With TM, we obtain for TaAuGa$_{2}$ (P4/mmm, #123) a formation energy of -0.2 eV per atom.

Calculations on ZrAu$_{2}$Al (Fm-3m, #225) with GGA-PBEsol yield a formation energy of -0.6 eV per atom.

With SevenNet-l3i5+D3(BJ) (machine-learned potential), we obtain for Pb$_{2}$ScBiO$_{6}$ (R-3, #148) (uniaxial strain ε = -0.75% along [0001]) a volume of 14 Å³ per atom.

Experimentally, unstrained CeIr3 (R-3m) has a volume of 17.65 Å³/atom (diffraction). With PET-OMat-S (machine-learned potential), we obtain for CeIr$_{3}$ (R-3m, #166) (uniaxial strain ε = -1.6% along [11-20]) a volume of 18 Å³ per atom.

Calculations on CrNi$_{3}$S$_{6}$ (R-3, #148) (lattice parameters set to CrMn$_{3}$S$_{6}$ values) with HSE yield a net magnetic moment of 0.0 μB per atom.

Calculations on Ga$_{2}$GeN (P6$_{3}$/mmc, #194) (under 9 GPa) with LDA (VWN) yield a density of states within about 0.2 eV of the Fermi level of 0.331 states/eV per atom.

With GGA-PBEsol, we obtain for LaIrPtSi$_{2}$ (P4/nmm, #129) (remark: without LO-TO splitting) a highest zone-center phonon frequency of 416 cm⁻¹.

Calculations on BaAl$_{2}$Fe$_{2}$O$_{7}$ (P6$_{3}$/m, #176) (under 4.5 GPa) with GGA-PBEsol yield a bulk modulus of 163 GPa.

Calculations on Mg$_{2}$Zn$_{2}$S$_{3}$Se (Cmm2, #35) with GAM yield a volume of 23 Å³ per atom.

Calculations on CsKZn$_{2}$P$_{2}$ (P-3m1, #164) with PET-OMat-S (machine-learned potential) yield a shear modulus (Hill average) of 22.95 GPa, a Young's modulus (Hill average) of 56.56 GPa, an elastic constant C11 of 100.3 GPa, an elastic constant C12 of 28.07 GPa, an elastic constant C13 of 9.60 GPa and an elastic constant C33 of 48.14 GPa.

Calculations on ZrTiPd2Cu2Al2 (P-4m2) (+2.25% uniaxial strain along [001]) with r2SCAN-L yield a calculated band gap of 0.0 eV.

With HSE, we obtain for SrLaAgSe$_{3}$ (C2/m, #12) ((010) plane strained biaxially by +0.75%) a lattice constant a of 18.96 Å, a lattice constant b of 4.228 Å, a lattice constant c of 8.785 Å, a density of 5.556 g/cm³, a mean distance to the nearest neighbour of 2.894 Å and a shortest distance from Ag to its first shell of neighbours of 2.700 Å.